Q: What does ωB97X give for YSc4In3N8 (Pm)?
A: The computed widest DOS gap near the Fermi level EF is 6.903 eV and the computed highest occupied to lowest unoccupied eigenvalue gap is 6.903 eV.

In experiments on undoped LuVO4 (I41/amd), the band gap is 3.87 eV (luminescence excitation spectra).
Q: What does r²SCAN give for Y substituting for Lu in scheelite-type LuVO4 (I41/a) (1 in 4)?
A: The computed widest DOS gap near the Fermi level EF is 2.998 eV and the computed highest occupied to lowest unoccupied eigenvalue gap is 2.998 eV.